strontium bromapatite (Sr5(PO4)3Br): calculated and measured properties

Volume
- calculated, DFT-r2SCAN: 14.83 Å³/atom
- experiment: 14.79 Å³/atom (293 K, diffraction)